First-principles data

When the (1 0 0) trirutile-type MgBi₂O₆ surface (film 9.7 angstroms in thickness) is calculated with LAK, the valence band maximum below the vacuum level is 8.22 eV.
We ran r2SCAN on rhombohedral GaAl₄PAs₄ (R3m) and found that its E_f is -0.61 eV atom⁻¹.
When the (0 0 1) monoclinic Pt₂Al₉ surface (P2₁/c) (film 8.8 angstroms in thickness) is calculated with PBEsol, the density of states N(E) averaged over approximately E_F ± 0.2 eV is 0.352 states/eV per atom.
We ran PBEsol on the (0 1 0) orthorhombic AlBN₂ surface (Pmc2₁) (film 10.0 angstroms in thickness) and found that its specific surface energy is 2.90 J/m².
When a neutral Se-on-Te antisite (site 1 of 3) in Sb4SeTe5 (P-1) (30-atom cell, from the pure elements) is calculated with LDA (remark: doubtful: it includes the strain energy of another functional's geometry), the defect formation enthalpy ΔH_f is -0.10 eV.
We ran PBE on alpha-MoO3 (Pnma) and found that its computed lowest direct band-gap energy E_dir is 2.644 eV. In the lab, MoO3 (orthorhombic alpha-MoO3, Pnma) shows a smallest direct gap of 3.2 eV (nanostructure, diffuse reflectance spectroscopy).
When a neutral S vacancy (next to 3 Cr) in hexagonal WCrS₄ (P6̄m2) (supercell size: 24 atoms) is calculated with PBE (remark: doubtful: the moment doesn't fit the electron count, so bands are partly filled on this k-mesh), the total spin moment m_s of the cell is 7.861 μB and the largest on-site spin moment is 2.409 μB.
When P on the Se site (site 2 of 3) in trigonal SnSSe (P3m1) (substitution level 1/12) is calculated with PBEsol+D3(BJ) (remark: doubtful), the total spin moment m_s of the cell is 0.366 μB and the largest on-site spin moment is 0.120 μB.